DFT results

Calculations on CoRu [Pmma, No. 51] with r²SCAN yield an electric field gradient Vzz at Co of 1.80 ×10²¹ V/m², an asymmetry parameter of the electric field gradient at Co of 0.57, a magnitude of e²qQ/h at the Co site of 18.2 MHz, a highest nuclear quadrupole resonance frequency of cobalt of 3.78 MHz, an electric field gradient Vzz at Ru of -1.56 ×10²¹ V/m² and an asymmetry parameter of the electric field gradient at Ru of 0.40.
With r²SCAN with spin–orbit coupling, we obtain for AsClF₂ [Ama2, No. 40] a magnitude of the valence-band spin splitting of 0.00 meV, a coefficient α of the SOC-induced valence-band spin splitting of 0.05 eV Å, a SOC-induced conduction-band spin splitting of 9 meV and a conduction-band spin-splitting constant α of 0.12 eV Å.
With r²SCAN, we obtain for AgScSe₂ [P4̄2₁m, No. 113] a shear modulus G of 29.7 GPa, a Young's modulus of 77.5 GPa, a Poisson ratio of 0.30, a crystallographic density Dx of 5.88 g/cm³, a B of 65.5 GPa and a universal anisotropy of 0.30. When AgScSe2 (orthorhombic, AgErSe2 type, P212121) is measured, the density is 5.33 g/cm³ (X-ray density).
With r²SCAN, we obtain for CoNi5Pt2 [I4/mmm] a ΔHf of -0.04 eV/atom.
With r²SCAN, we obtain for LaPt₂O₄ [I4₁/a, No. 88] a lanthanum 5d occupation number per atom of 1.1, a centroid of the occupied La 5d PDOS (EF = 0) of -4.36 eV, a lanthanum 4f occupation number per atom of 0.2, a centroid of the occupied La 4f PDOS (EF = 0) of -2.92 eV, a platinum 5d occupation number per atom of 8.1 and a centroid of the occupied Pt 5d PDOS (EF = 0) of -3.05 eV.
Calculations on GdBiO₃ [Cm, No. 8] with HSE06 yield a calculated bandgap energy of 4.13 eV. When GdBiO3 (fluorite-type cubic, Fm-3m) is measured, the band gap is 2.25 eV (powder, UV-Vis diffuse reflectance).
Calculations on Ba2OSe [Pmn21] with r²SCAN+rVV10 yield an average Bader volume of Ba of 27.2 Å³, an average Bader volume of O of 19.8 Å³ and an average Bader volume of Se of 40.0 Å³.
Calculations on Ta₂NbRu [P4/mmm, No. 123] with r²SCAN yield a Ta–Ru nearest-neighbor distance of 2.77 Å and a Ta–Nb nearest-neighbor distance of 2.82 Å.
With r²SCAN, we obtain for AgPdSbO₄ [Imma, No. 74] an effective mass of electrons along the crystallographic b axis of 0.28 m₀, an a-axis electron effective mass of 0.43 m₀ and an electron effective mass along c of 0.53 m₀.
Calculations on Ca₂Ni₄ZnSn₃ [P4̄m2, No. 115] with r²SCAN yield an ε″ (interband, 3 eV) of 7.4 and an ε″ (interband, 5 eV) of 5.8.
Calculations on C₉H₁₀N₂S [P1̄, No. 2] with r²SCAN+rVV10 shifted to the HSE06 gap yield a photon energy hν at the 1 per micron onset of direct absorption of 3.60 eV, a calculated absorption onset energy minus bandgap of 0.10 eV, a photon energy hν at the 10 per micron onset of direct absorption of 4.08 eV, an absorption coefficient at 589 nm from direct transitions of 0.00 per μm and an ideal solar cell efficiency for a 0.5 μm thick absorber with direct absorption only of 0.9 %.
With r²SCAN, we obtain for CuInSiS₄ [I4̄, No. 82] a bulk modulus of 47 GPa.